Crystal; Symmetry; System; Method; Result; measured
LiNbO3-type magnesium metagermanate; -; -; r2SCAN; average volume per atom 9 Å^3/atom; MgGeO3 (C2/c): volume 10.88 Å³/atom (293 K, diffraction)
beta-cristobalite aluminum phosphate; -; -; DD-RSH-CAM; calculated DD-RSH-CAM minimum direct gap minus fundamental gap 0.00 eV; -
YNi2F7; I4122; -; r2SCAN+U; average volume per atom 11 Å^3/atom; -
Mo2O3 (molybdenum(III) oxide); P2_1/m, no. 11; (10-2) face; r2SCAN; γ_surf 1.4 J/m2; -
MnFeIn2O6; Pc, no. 7; -; HSE06; calculated band gap 2.0 eV; -
Pd2HfO6; Pbcn; -; r2SCAN; magnetic moment 0.0 Bohr magnetons per atom; -
Ta4O5; I4_1/amd, no. 141; -; r2SCAN; bulk modulus K 243 GPa; -
Fe6PdCuAl8; R3m, no. 160; -; r2SCAN+DMFT at 600 K with a fixed double counting, paramagnetic; "energy gap from paramagnetic DMFT 0.0 eV; highest DMFT-calculated instantaneous local moment along the quantization axis 2.06 μ_B; maximum persistent local magnetic moment along one axis in the paramagnetic state (DMFT) 1.19 μ_B"; -
Mn2Tl3As2; I4/mmm, no. 139; -; r2SCAN; "largest site-resolved magnetic moment 3.90 μ_B; spontaneous magnetization 0.00 T; magnitude of the spin polarization at the Fermi level 0.00 %; E(lowest non-FM order) − E(FM) -380 meV per magnetic atom"; -
ScVO4 (scandium vanadate); P2_1/c, no. 14; -; r2SCAN; E_form -3.1 eV per atom; -
Ni3AlSn; C2/m, no. 12; -; r2SCAN; "mass density 7.98 g cm⁻³; signed distance to the hull of all other phases (positive above) 26 meV atom⁻¹; cohesion energy 4.54 eV per atom; DOS at the Fermi level 0.46 per eV per atom"; -
NbAuSn2; Amm2, no. 38; -; r2SCAN; E_form -0.1 eV per atom; -